With DFT-HSE06, we obtain for a bismuth trifluoride(100) slab [Pnma] (16.3 Å thick layer) a calculated band-gap energy of 5.66 eV.
Calculations on a Ti₄Ru(11-20) slab [R-3m] (8.8 Å thick layer) with DFT-HSE06 yield a calculated band-gap energy of 0.00 eV.
Calculations on the (001) surface of RuAl8 [I4/mmm] (7.8 Å film) with HSE12s yield a calculated band-gap energy of 0.00 eV.
Calculations on a Zr₂VMnGe₂(001) slab [P-4m2] (7.1 Å thick layer) with DFT-r2SCAN (remark: doubtful) yield a calculated band-gap energy of 0.00 eV.
With v2-sregTM, we obtain for a CoPt₂Cu(100) slab [I4/mmm] (7.6 Å thick layer) a calculated band-gap energy of 0.00 eV.
With r2SCAN+rVV10+SOC, we obtain for a sheet of Ca2PbBr6 [C2/m] (2 layers) a calculated band-gap energy of 3.32 eV.
With optB86b-vdW, we obtain for Y₂CI₂ [P-3m1] a calculated band-gap energy of 0.42 eV.
Calculations on CuGa3P2Te2 [P-4m2] with DFT-r2SCAN yield a calculated band-gap energy of 0.58 eV.
With DFT-HSE06, we obtain for a CdHg₂SeTe₂(100) slab [Imm2] (6.8 Å thick layer) a calculated band-gap energy of 1.39 eV.
Calculations on a dicopper tin trisulfide(010) slab [Imm2] (17.1 Å thick layer) with DFT-PBEsol yield a calculated band-gap energy of 0.00 eV.
With rVV10, we obtain for a freestanding sheet of AsSe₂ [C2/m] (2L) a calculated band-gap energy of 0.67 eV.
With rVV10, we obtain for Sc₂SnO₂ [I4/mmm] a calculated band-gap energy of 0.00 eV.
Calculations on a cadmium metastannate(11-20) slab [R3c] (11.1 Å thick layer) with DFT-HSE06 yield a calculated band-gap energy of 2.23 eV. In the lab, bulk CdSnO3 (Pnma) shows a band gap of 3.0 eV (powder).
Calculations on an Y₆In₂C(111) slab [Fm-3m] (16.8 Å thick layer) with r2SCAN+D3(BJ)-ATM+SOC yield a calculated band-gap energy of 0.00 eV.
Calculations on Ti₃V₂Mo [Cmmm] with HISS (remark: not the ground state; doubtful) yield a calculated band-gap energy of 0.00 eV.
With DFT-r2SCAN, we obtain for the (11-20) surface of TiSi2C3 [P3m1] (4.7 Å film) a calculated band-gap energy of 0.00 eV.